Computed values

According to MACE-MPA-0 (machine-learned potential), sodium zirconate [Cmmm, #65] has a volume of 13.5 Å³/atom.
At the HSE06+BSE level, Li2SrSiO4 [I-42m] shows a binding energy of the lowest direct exciton of 0.872 eV, an energy of the lowest bright exciton of 6.516 eV and a refractive index at 589 nm with excitons of 1.802.
According to HSE06, scandium gold silicide (ScAu5Si) [P4/mmm, #123] has a density of states within about 0.2 eV of the Fermi level of 0.332 states/eV per atom.
At the MACE-MPA-0 (machine-learned potential) level, Ta2Mo2CN3 [Pmm2] (remark: without LO-TO splitting) shows a top optical phonon of 553 cm-1.
At the HSE06 level, Ti2HfN3 [Immm] shows a density of states within about 0.2 eV of the Fermi level of 0.315 states/eV per atom, a shear modulus (Hill average) of 181.2 GPa, a Young's modulus (Hill average) of 449.7 GPa, a Poisson's ratio (Hill average) of 0.241, a longitudinal speed of sound in a polycrystal of 7.849 km/s and a transverse speed of sound in a polycrystal of 4.586 km/s.
According to PBEsol, VAl2 intermetallic [Cmmm, #65] has a volume of 14.3 Å³/atom.
At the LDA level, cadmium mercury zinc sulfide (Cd3Hg2ZnS6) [P3m1, #156] (remark: doubtful: the gap is so narrow that the bands may be inverted) shows a hole mass (harmonic mean over directions) of 0.138 m_e.
According to HISS, Sn2Ge3Si3 [Amm2] has a volume of 24.1 Å³/atom.
At the SCAN level, PtAl7 intermetallic [P2/m, #10] shows a density of states within about 0.2 eV of the Fermi level of 0.346 states/eV per atom.
At the HSE06 level, Bi1 Ga2 S8 Sb1 [Cmmm, #65] shows a density of states within about 0.4 eV of the Fermi level of 0.163 states/eV per atom.
At the optB86b-vdW level, Nb1 Se2 Te2 W1 [P3m1, #156] (remark: doubtful: it includes the strain energy of another functional's geometry) shows an energy of formation of -0.45 eV/atom.
At the PBEsol level, strontium tin lead oxide (Sr4SnPbO8) [C2/m, #12] (constrained to the Sr4TiSnO8 lattice) (remark: without LO-TO splitting) shows a top optical phonon of 828 cm-1.
According to HSE06, NiAuSn4 intermetallic [P4/mmm, #123] has a theoretical band gap of 0.00 eV.
At the r²SCAN level, francium potassium fluoride (FrKF2) [R-3m, #166] shows a lowest optical phonon at the zone centre (negative if imaginary) of 66.30 cm⁻¹, a mean electronic relative permittivity of 2.268, a long-wavelength refractive index (mean over directions) of 1.506 and a birefringence (extraordinary less ordinary index) of -0.032.
According to r²SCAN+D3(BJ)-ATM, yttrium gold oxide (YAuO2) [R-3m, #166] has a static permittivity of 11.0.
At the PBEsol level, cubic BAs [F-43m] (+2% uniaxial strain along [001]) shows an energy relative to the unstrained cell of 4.142 meV/atom and a uniaxial stress, positive in tension of 4.961 GPa.
At the r²SCAN level, YPd intermetallic [Cmcm, #63] shows a lattice constant a of 3.726 Å, a lattice constant b of 10.46 Å, a lattice constant c of 4.575 Å, a density of 7.274 g/cm³, a mean distance to the nearest neighbour of 2.904 Å and a shortest distance from Pd to its first shell of neighbours of 2.903 Å.
At the PBEsol level, calcium indium telluride (CaIn2Te4) [I-4, #82] shows a static permittivity of 15.5.
At the r²SCAN level, B2 C2 Cd1 [Pnnm, #58] shows a density of 4.831 g/cm³, a mean distance to the nearest neighbour of 1.772 Å, a lattice constant a of 4.669 Å, a lattice constant b of 8.391 Å, a lattice constant c of 2.773 Å and a mean distance from Cd to its 12 nearest neighbours of 2.624 Å.
According to r²SCAN+rVV10, V6AlZn intermetallic [Amm2, #38] (constrained to the V6AlSn lattice) has a theoretical band gap of 0.00 eV.
According to PBEsol, cadmium cyanamide [R-3m, #166] ((0001) biaxial strain, ε = +0.5%) has a theoretical band gap of 2.29 eV.
At the PBEsol level, barium mercury selenide (BaHgSe2) [Amm2, #38] (uniaxial strain ∥ [100]: +2%) shows a volume of 30.5 Å³/atom. Experiment gives unstrained BaHgSe2 (Pmc21) a volume of 30.76 Å³/atom (153 K, diffraction).
According to r²SCAN, tantalum cobalt arsenide (TaCo2As2) [P-3m1, #164] (constrained to the TaCo2P2 lattice) has a mean distance to the nearest neighbour of 2.235 Å and a mean distance from the As site to its 4 nearest neighbours of 2.174 Å.
According to PBEsol, strontium palladium fluoride (SrPdF6) [Fm-3m, #225] ((001) biaxial strain, ε = +3%) has an energy relative to the unstrained cell of 13.06 meV/atom and a mean in-plane stress, positive in tension of 3.173 GPa.